Computed values

| Formula | Space group | System | observed | Method | Result |
|---|---|---|---|---|---|
| MgGeZnO3 | P3m1 | - | - | HSE03 | theoretical smallest direct gap 1.496 eV |
| ordered Ga0.25Al0.75P0.25As0.75 | Cm | uniaxial ε_[010] = +1.6%, ε⊥ = 0 | - | DFT (PBE) | mean distance to the nearest neighbour 2.444 Å; shortest distance from P to its first shell of neighbours 2.399 Å; longest distance from P to its first shell of neighbours 2.437 Å |
| LaGa2 | P6/mmm | - | volume = 23.71 Å³/atom (diffraction) | DFT (PBE) | volume 24.3 Å³ per atom |
| GaS | - | sheet | - | DFT (r2SCAN) | theoretical band gap 2.81 eV |
| T′-CuPr2O4 | I4/mmm | (001) plane strained biaxially by +0.8% | unstrained CuPr2O4 (I4/mmm): volume = 13.69 Å³/atom (diffraction) | PET-OMat-S (machine-learned potential) | volume 14.4 Å³ per atom |
| HgK2O2 | I4/mmm | uniaxial ε_[110] = +1%, ε⊥ = 0 | - | PBE+SOC | energy relative to the unstrained cell 0.429 meV/atom; uniaxial stress, positive in tension 0.598 GPa |
| Cd2SSe | P3m1 | - | - | HSE03 | theoretical band gap 1.58 eV |
| Ge4Si3C3 | R3m | pressurized to 3 GPa | - | rev-vdW-DF2 | density of states within about 0.2 eV of the Fermi level 0.246 states/eV per atom |
| ordered Hf0.25Zr0.75O2 | P-4m2 | - | - | MACE-MPA-0 (machine-learned potential) | volume 11.6 Å³ per atom |
| SnPBr | P3m1 | pressurized to 1 GPa | - | rVV10 | lowest optical phonon at the zone centre (negative if imaginary) 41.00 cm⁻¹ |
| perovskite SnBaO3 | - | - | - | DFT (PBE) | formation energy -2.05 eV per atom |
| MgSe | P63mc | - | MgSe (rock salt, Fm-3m): density = 4.2 g/cm³ | DFT (PBE) | lattice constant a 4.242 Å; lattice constant c 34.53 Å; density 3.187 g/cm³; mean distance to the nearest neighbour 2.594 Å; shortest distance from Mg to its first shell of neighbours 2.591 Å; longest distance from Mg to its first shell of neighbours 2.597 Å |
| ordered Si0.5Sn0.5 | P63/mmc | - | - | r2SCAN+D3(BJ)-ATM | density of states within about 0.2 eV of the Fermi level 0.472 states/eV per atom; mean Fermi velocity 10.60 10⁵ m/s; shear modulus (Hill average) 28.14 GPa; Young's modulus (Hill average) 74.54 GPa; energy relative to the Pmm2 structure 307.7 meV/atom; Poisson's ratio (Hill average) 0.324 |
| TiTaFe2 | Fm-3m | - | - | EAM (force field) | volume 13.8 Å³ per atom |
| CuCaP | P63/mmc | - | - | SevenNet-0 (machine-learned potential) | volume 18.6 Å³ per atom |
| Pd3Co3Sc2 | P63/mmc | - | - | DFT (PBE) | lattice constant a 5.499 Å; lattice constant c 9.008 Å |